{"compound": "AlGa₂As₃", "space_group": "P3m1", "system": "+3.6% (0001) biaxial strain", "method": "hybrid DFT (HSE06)", "calculated lowest direct band-gap energy E_dir [eV]": 0.851, "total energy per atom referenced to zero strain [meV/atom]": 29.93, "average in-plane stress (σ_xx + σ_yy)/2 (tensile > 0) [GPa]": 5.442}
{"compound": "Cu₂LuLaO₂Te₂", "space_group": "P4mm", "system": "same cell size and shape as LaLuCu₂O₂Se₂", "method": "TASK", "calculated lowest direct band-gap energy E_dir [eV]": 1.851}
{"compound": "Ca₂SiGeO₆", "space_group": "Fm3̄m", "system": "same cell size and shape as Sr₂SiGeO₆", "method": "DD-r2SCANH", "calculated lowest direct band-gap energy E_dir [eV]": 4.485}
{"compound": "Cs3KLi2P2", "space_group": "Pm", "system": "+3.38% shear strain between [001] and [010]", "method": "DD-RSH-CAM", "calculated lowest direct band-gap energy E_dir [eV]": 2.003}
{"compound": "In₂TlRbCl₄", "space_group": "P2/m", "method": "evGW0@r2SCAN", "calculated lowest direct band-gap energy E_dir [eV]": 3.816}
{"compound": "antiperovskite Mg₃NAs", "system": "2.5 GPa", "method": "PBEsol0", "calculated lowest direct band-gap energy E_dir [eV]": 3.000}
{"compound": "Cs2Cd2F4BrCl", "space_group": "I4mm", "method": "Hartree-Fock", "calculated lowest direct band-gap energy E_dir [eV]": 11.78}
{"compound": "foordite (tin niobate)", "system": "-4.5% (001) biaxial strain", "method": "hybrid DFT (HSE06)", "calculated lowest direct band-gap energy E_dir [eV]": 2.440}
{"compound": "ordered Ba₀.₇₅Ca₀.₂₅Se", "space_group": "P4/mmm", "system": "-3% [110] uniaxial strain", "method": "hybrid DFT (HSE06)", "calculated lowest direct band-gap energy E_dir [eV]": 2.672}
{"compound": "barium hexafluorosilicate (BaSiF₆)", "space_group": "R3̄m", "system": "+1% [0001] uniaxial strain", "method": "HISS", "calculated lowest direct band-gap energy E_dir [eV]": 11.38, "total energy per atom referenced to zero strain [meV/atom]": 0.442, "uniaxial tensile stress (negative in compression) [GPa]": 1.054}
{"compound": "PtLaSbO₆", "space_group": "P312", "method": "GW (G0W0@HSE06)", "calculated lowest direct band-gap energy E_dir [eV]": 5.174}
{"compound": "Au2MgSiTe4", "space_group": "I-4", "method": "WC", "remark": "doubtful: the gap is so narrow that the bands may be crossed or inverted", "calculated lowest direct band-gap energy E_dir [eV]": 0.077}
{"compound": "ferruccite (sodium tetrafluoroborate)", "space_group": "Cmcm", "system": "1.5 GPa", "method": "hybrid DFT (HSE06)", "calculated lowest direct band-gap energy E_dir [eV]": 10.78}
{"compound": "KNaAg2C4N4", "space_group": "P2/m", "system": "at 6 GPa", "method": "PBE0", "calculated lowest direct band-gap energy E_dir [eV]": 4.564}
{"compound": "LiLa2NbO6", "space_group": "P21/c", "system": "+1.5% shear strain between [001] and [010]", "method": "r2SCANh", "calculated lowest direct band-gap energy E_dir [eV]": 5.018}
{"compound": "ordered In₀.₂₅Al₀.₇₅Sb", "space_group": "Pmm2", "system": "+1.6% [100] uniaxial strain", "method": "hybrid DFT (HSE06)", "calculated lowest direct band-gap energy E_dir [eV]": 1.535}
{"compound": "CsInO2", "space_group": "R-3m", "system": "on the lattice of RbInO2", "method": "hybrid DFT (HSE06)", "calculated lowest direct band-gap energy E_dir [eV]": 4.015}
{"compound": "ordered Mg₀.₇₅Hg₀.₂₅S", "space_group": "Cmmm", "method": "DFT (LDA)", "remark": "doubtful: the gap is so narrow that the bands may be crossed or inverted", "calculated lowest direct band-gap energy E_dir [eV]": 0.030}
{"compound": "Au₂SrBa₄S₇O", "space_group": "Cm", "system": "-1.5% (100) biaxial strain", "method": "mBEEF", "calculated lowest direct band-gap energy E_dir [eV]": 0.769}
{"compound": "HfSi₂GeO₈", "space_group": "Cmm2", "system": "3 GPa", "method": "hybrid DFT (HSE06)", "calculated lowest direct band-gap energy E_dir [eV]": 4.728}
{"compound": "GaAl2Sb3", "space_group": "Imm2", "method": "hybrid DFT (HSE06)", "calculated lowest direct band-gap energy E_dir [eV]": 1.646}
{"compound": "Al₂Ag₂Se₃Te", "space_group": "C2", "method": "DFT-PBEsol", "calculated lowest direct band-gap energy E_dir [eV]": 1.014}
{"compound": "strontium orthostannate (Sr₂SnO₄)", "space_group": "Cmce", "system": "-3% (100) biaxial strain", "method": "DD-RSH-CAM", "calculated lowest direct band-gap energy E_dir [eV]": 6.803, "measured": "unstrained Sr2SnO4 (Cmce): optical gap 4.6 eV (roughly, at an unstated temperature, by optical absorption)"}
{"compound": "Sr₂CN₂F₂", "space_group": "P3̄m1", "system": "-1% [11̄00] uniaxial strain", "method": "hybrid DFT (HSE06)", "calculated lowest direct band-gap energy E_dir [eV]": 4.985, "total energy per atom referenced to zero strain [meV/atom]": 0.374, "uniaxial tensile stress (negative in compression) [GPa]": -0.707}